Calculated properties

α-MnAs in P63/mmc | r²SCAN | maximum local magnetic moment: 3.74 μB | magnetization: 1.23 T | abs((N_↑ − N_↓)/(N_↑ + N_↓)) at EF: 8 % | energy of the lowest non-ferromagnetic order relative to the ferromagnetic state: 75 meV per magnetic atom [lab value: ordered moment 3.4 μB (NiAs type, for Mn), saturation magnetisation 1.09 T (low temperature, T to 0 K)]
Co3Ga2 in P4/mmm, #123 | r²SCAN (remark: the magnetic order is undecided) | maximum local magnetic moment: 2.19 μB | magnetization: 0.49 T | abs((N_↑ − N_↓)/(N_↑ + N_↓)) at EF: 33 % | energy of the lowest non-ferromagnetic order relative to the ferromagnetic state: 72 meV per magnetic atom
FeCo4Ni4 in I4/mmm, #139 | r²SCAN | maximum local magnetic moment: 2.96 μB | magnetization: 1.57 T | abs((N_↑ − N_↓)/(N_↑ + N_↓)) at EF: 60 % | energy of the lowest non-ferromagnetic order relative to the ferromagnetic state: 15 meV per magnetic atom
Gd6Zn23 in Fm-3m, #225 | r²SCAN | maximum local magnetic moment: 7.19 μB | magnetization: 0.00 T | abs((N_↑ − N_↓)/(N_↑ + N_↓)) at EF: 0.00 % | energy of the lowest non-ferromagnetic order relative to the ferromagnetic state: -30 meV per magnetic atom
BaDy2MnO5 in Pnma, #62 | r²SCAN+U (remark: 4f moments left out) | maximum local magnetic moment: 3.95 μB | magnetization: 0.00 T | energy of the lowest non-ferromagnetic order relative to the ferromagnetic state: -2 meV per magnetic atom
Ni15Zn4Al in P4/mmm, #123 | r²SCAN | maximum local magnetic moment: 0.54 μB | magnetization: 0.36 T | abs((N_↑ − N_↓)/(N_↑ + N_↓)) at EF: 61 % | energy of the lowest non-ferromagnetic order relative to the ferromagnetic state: 14 meV per magnetic atom
Ba7In3O2 in Cmmm | r²SCAN (remark: the magnetic order is undecided) | maximum local magnetic moment: 0.17 μB | magnetization: 0.02 T | abs((N_↑ − N_↓)/(N_↑ + N_↓)) at EF: 35 %
Ca7Mg24InO32 in Fmmm | r²SCAN0 (remark: the magnetic order is undecided) | maximum local magnetic moment: 0.17 μB | magnetization: 0.02 T
MnFeSn4 in I422 | r²SCAN | maximum local magnetic moment: 3.41 μB | magnetization: 0.00 T | abs((N_↑ − N_↓)/(N_↑ + N_↓)) at EF: 0.00 % | energy of the lowest non-ferromagnetic order relative to the ferromagnetic state: -54 meV per magnetic atom
Nb4CrSi3 in I4/mcm | r²SCAN | maximum local magnetic moment: 2.49 μB | magnetization: 0.00 T | abs((N_↑ − N_↓)/(N_↑ + N_↓)) at EF: 0.00 % | energy of the lowest non-ferromagnetic order relative to the ferromagnetic state: -288 meV per magnetic atom
Cu8Ga7VO16 in C2/m, #12 | r²SCANh (remark: the magnetic order is undecided) | maximum local magnetic moment: 1.56 μB | magnetization: 0.07 T | energy of the lowest non-ferromagnetic order relative to the ferromagnetic state: 0.0 meV per magnetic atom
KSrFe4As4 in P4/mmm, #123 | r²SCAN | maximum local magnetic moment: 2.89 μB | magnetization: 0.00 T | abs((N_↑ − N_↓)/(N_↑ + N_↓)) at EF: 0.00 % | energy of the lowest non-ferromagnetic order relative to the ferromagnetic state: -239 meV per magnetic atom
Dy3OsSi3 in C2/m, #12 | r²SCAN (remark: 4f moments left out; the magnetic order is undecided) | maximum local magnetic moment: 0.09 μB | magnetization: 0.04 T | abs((N_↑ − N_↓)/(N_↑ + N_↓)) at EF: 38 %
Ni(ClO4)2 in R-3 | r²SCAN+U+rVV10 (remark: the magnetic order is undecided) | maximum local magnetic moment: 1.74 μB | magnetization: 0.17 T | energy of the lowest non-ferromagnetic order relative to the ferromagnetic state: 0.0 meV per magnetic atom
LiCr(CO3)2 in R-3 | r²SCAN+U (remark: the magnetic order is undecided) | maximum local magnetic moment: 2.48 μB | magnetization: 0.39 T | energy of the lowest non-ferromagnetic order relative to the ferromagnetic state: 0.0 meV per magnetic atom
Sr16Mn7RuMo8O48 in P-1, #2 | r²SCAN+U | maximum local magnetic moment: 4.16 μB | magnetization: 0.06 T | energy of the lowest non-ferromagnetic order relative to the ferromagnetic state: -12 meV per magnetic atom
KGdSe4 in P4/nbm | r²SCAN | maximum local magnetic moment: 7.02 μB | magnetization: 0.00 T | energy of the lowest non-ferromagnetic order relative to the ferromagnetic state: -3 meV per magnetic atom
Ba2MnRuO6 in R-3m | HSE06 (remark: the magnetic order is undecided) | maximum local magnetic moment: 2.58 μB | magnetization: 0.09 T | energy of the lowest non-ferromagnetic order relative to the ferromagnetic state: -70 meV per magnetic atom
Lu7CoW8O32 in C2, #5 | r²SCAN+U | maximum local magnetic moment: 2.61 μB | magnetization: 0.02 T | energy of the lowest non-ferromagnetic order relative to the ferromagnetic state: -18 meV per magnetic atom
Ba15CrHf16O48 in I4mm, #107 | r²SCAN0 (remark: the magnetic order is undecided) | maximum local magnetic moment: 3.08 μB | magnetization: 0.04 T
CeAgZnAs2 in P3m1, #156 | r²SCAN+rVV10 | maximum local magnetic moment: 1.02 μB | magnetization: 0.00 T | energy of the lowest non-ferromagnetic order relative to the ferromagnetic state: -2 meV per magnetic atom
monoclinic LiMnO2 in C2/m, #12 | r²SCAN+U | maximum local magnetic moment: 3.30 μB | magnetization: 0.00 T | energy of the lowest non-ferromagnetic order relative to the ferromagnetic state: -58 meV per magnetic atom [lab value: LiMnO2 (Pmmn): ordered moment 3.69 μB (for Mn, 11 K, neutron powder diffraction)]
orthorhombic SmVO3 | r²SCAN+U+rVV10 (remark: 4f moments left out) | maximum local magnetic moment: 1.46 μB | magnetization: 0.00 T | energy of the lowest non-ferromagnetic order relative to the ferromagnetic state: -32 meV per magnetic atom
Nb6FeRh in Pm-3, #200 | r²SCAN | maximum local magnetic moment: 2.65 μB | magnetization: 0.00 T | abs((N_↑ − N_↓)/(N_↑ + N_↓)) at EF: 0.00 % | energy of the lowest non-ferromagnetic order relative to the ferromagnetic state: -179 meV per magnetic atom